Computed values

With r²SCAN, we obtain for La2Pd2In3 in C2/m a bulk modulus of 76 GPa.
With r²SCAN, we obtain for Ba5Zr2N6 in P-1 a bulk modulus of 60 GPa.
Calculations on HfCoNiSi2 in I-4m2 with r²SCAN yield a bulk modulus of 188 GPa.
With r²SCAN, we obtain for Ni12ZnB5 in Immm a bulk modulus of 236 GPa.
Calculations on Sc3FeAg in P21/m with r²SCAN yield a bulk modulus of 72 GPa.
With r2SCAN+U, we obtain for Sr3FeScO6 in R-3c a bulk modulus of 118 GPa.
With r²SCAN, we obtain for Ca2BiRhO6 in P2_1/c a bulk modulus of 148 GPa.
Calculations on Mg3Pd2Au in P4/mmm with r²SCAN yield a bulk modulus of 100 GPa.
Calculations on NaTbSe2 in R-3m with r2SCAN+rVV10 yield a bulk modulus of 44 GPa.
With r²SCAN, we obtain for YPd4CuSn2 in R-3m a bulk modulus of 113 GPa.
Calculations on C10H11N3O in Cc with r2SCAN+rVV10 yield a bulk modulus of 13 GPa.
With r²SCAN, we obtain for Ag2(NH3)(N5)2 in P2_1/c a bulk modulus of 23 GPa.
Calculations on SrMg11Pd in C2/m with r²SCAN yield a bulk modulus of 41 GPa.
Calculations on CaRhAl11 in C2/m with r²SCAN yield a bulk modulus of 91 GPa.
With r2SCAN+rVV10, we obtain for C6H6AgClN4O4 in P-1 a bulk modulus of 24 GPa.
With r²SCAN, we obtain for Ba3Sc2O5S in P4/mmm a bulk modulus of 88 GPa.
With r²SCAN, we obtain for Co2ZrIn in Fm-3m a bulk modulus of 136 GPa.
Calculations on Ni9CuSn2 in P4/mmm with r²SCAN yield a bulk modulus of 190 GPa.
With r²SCAN, we obtain for ordered Sc3.5Ga1.5N in Cmmm a bulk modulus of 102 GPa.
Calculations on BaAl2O(BO3)2 in R32 with r²SCAN yield a bulk modulus of 96 GPa.
With r2SCAN+U, we obtain for NaMnSi2O6 pyroxene a bulk modulus of 129 GPa.
With r²SCAN, we obtain for ordered YIn0.8Al0.2 in P4/mmm a bulk modulus of 62 GPa.
With r2SCAN+rVV10, we obtain for h-GaTe a bulk modulus of 26 GPa. Experiment gives GaTe (C2/m) a bulk modulus of 30 GPa (lattice constants under pressure).
Calculations on HfTiNbZn in P4mm with r²SCAN yield a bulk modulus of 110 GPa.